First-principles data

Calculations on YAuSi (P-6m2) with r2SCAN yield an atomic volume of 21 A^3/atom. When YAuSi (P63mc) is measured, the volume is 20.03 Å³/atom (diffraction).